Calculated properties

Calculations on trigonal ordered Ga0.5Al0.5N in No. 156 (biaxially strained by +1% in the (0001) plane) with DFT (PBEsol) yield a lattice constant a of 3.178 Å, a cell parameter along the c axis of 5.070 Å, a ρ of 4.672 g/cm³, a mean distance to the closest neighbouring atom of 1.916 Å, a shortest center-to-vertex distance in the Al coordination polyhedron of 1.901 Å and a maximum first-shell Al–neighbour separation r_max of 1.918 Å.
With rev-vdW-DF2, we obtain for trigonal TiWS3Se in No. 156 (using the WSnS3Se cell parameters) an electronic density of states near the Fermi level (within about 0.2 eV) of 0.379 states/eV per atom.
With DFT (PBEsol), we obtain for a 2D sheet of WSe2 an ionization potential of 5.15 eV.
Calculations on monoclinic ordered GeS0.5Te0.5 in No. 8 (+1.2% uniaxial deformation along [100]) with DFT (PBE) yield a cell volume per atom of 25.0 Å3/atom.
Calculations on TiZr2TaSi4 in Pmm2 with DFT (PBE) yield a maximum first-shell Si–neighbour separation r_max of 3.089 Å.
Calculations on cubic PdKF3 in No. 221 with r2SCAN meta-GGA yield a polycrystalline P-wave velocity of 4.949 km s⁻¹, a polycrystalline shear wave velocity of 2.155 km s⁻¹ and a Debye temperature derived from elastic moduli of 292.4 K.
With DFT-LDA, we obtain for a sheet of PbSn3O4 (+2.4% uniaxial strain along a shortest lattice vector) (remark: doubtful) an electron affinity of 2.52 eV.
With PET-OMat-S (machine-learned potential), we obtain for orthorhombic Cd2MgSTe2 in No. 44 (remark: without LO-TO splitting) a highest Γ-point phonon frequency of 285 cm⁻¹.
With rigid-ion Morse (force field), we obtain for trigonal ordered Mg0.5Zn0.5O in No. 156 (-2% uniaxial deformation along [0001]) a cell volume per atom of 11.8 Å3/atom.
Calculations on rhombohedral ordered Mg0.5Hg0.5Se0.5Te0.5 in No. 160 with PET-OMat-S (machine-learned potential) yield an elastic stiffness coefficient c44 of 12.01 GPa, a Poisson's ratio from the Hill-averaged bulk and shear moduli of 0.335, a polycrystalline P-wave velocity of 3.163 km s⁻¹, a polycrystalline shear wave velocity of 1.575 km s⁻¹ and a Debye temperature derived from elastic moduli of 165.9 K.
Calculations on orthorhombic ordered Hf0.5Zr0.5GeO4 in No. 25 with DFT (PBE) (remark: doubtful) yield a reciprocal of the direction-averaged inverse hole effective mass of 1.036 m₀.
Calculations on hexagonal CuPt in No. 187 with MEAM (force field) yield a cell volume per atom of 13.9 Å3/atom.
Measurements on Sn4Pt (Ccce) find a volume of 23.39 Å³/atom (diffraction). Calculations on orthorhombic Sn4Pt in No. 68 with DFT (PBE) yield a cell volume per atom of 25.1 Å3/atom.
With DFT-LDA, we obtain for monoclinic ordered Ge1.5Si1.5N4 in No. 6 (uniaxially strained by -2.25% along [010], zero transverse strain) an electron band mass of 0.62 m₀.
With PET-OMat-S (machine-learned potential), we obtain for Ag3Au3Sn2 in R3m an elastic stiffness coefficient c11 of 101.7 GPa, an elastic stiffness coefficient c12 of 78.31 GPa, an elastic stiffness coefficient c13 of 65.86 GPa, an elastic stiffness coefficient c33 of 113.7 GPa and an elastic stiffness coefficient c44 of 1.55 GPa.
Calculations on In6NAs5 in P3m1 with MACE-MPA-0 (machine-learned potential) yield an elastic stiffness coefficient c44 of 17.47 GPa, a Poisson's ratio from the Hill-averaged bulk and shear moduli of 0.352, a hardness (Vickers, empirical estimate) of 2.875 GPa, a polycrystalline P-wave velocity of 3.902 km s⁻¹, a polycrystalline shear wave velocity of 1.865 km s⁻¹ and a Debye temperature derived from elastic moduli of 207.5 K.
With DFT (PBE), we obtain for a 2D sheet of Ge2NCl (in-plane εxx = εyy = -1%) a strain energy of 0.763 meV atom⁻¹ and an average in-plane stress (tensile positive) of -0.392 N/m.
Calculations on trigonal YGdO3 in No. 156 with r2SCAN meta-GGA yield a computed bandgap of 4.36 eV.
With r2SCAN meta-GGA, we obtain for RhCo2Ni in P3m1 an electronic density of states near the Fermi level (within about 0.2 eV) of 0.830 states/eV per atom, a ⟨vF⟩ of 3.515 10⁵ m/s, a spin polarization near EF of -60.74 % and a largest atomic spin magnetic moment of 1.977 Bohr magnetons.
Calculations on tetragonal Sn3ZnO4 in No. 99 (at 4.5 gigapascals) with r2SCAN+rVV10 yield a volume change of -10.57 %.
Calculations on cubic ZnCoZr6 in No. 200 with DFT (PBEsol) yield an E_form of -0.06 eV atom⁻¹.
Calculations on a 2D sheet of RuBr3 with HSEsol yield a magnetic moment of 0.25 μ_B/atom.
Calculations on PtGeSb2TeSe4 in Cm with r2SCAN meta-GGA yield a mean distance between the platinum site and the 6 closest atoms of 2.695 Å.
Calculations on orthorhombic InCuAgIr in No. 47 (biaxially strained by -1.5% in the (001) plane) with r2SCAN meta-GGA yield an electronic density of states near the Fermi level (within about 0.2 eV) of 0.255 states/eV per atom, a ⟨vF⟩ of 7.184 10⁵ m/s, a strain energy of 6.149 meV atom⁻¹ and an average in-plane normal stress (+ tensile, − compressive) of -4.153 GPa.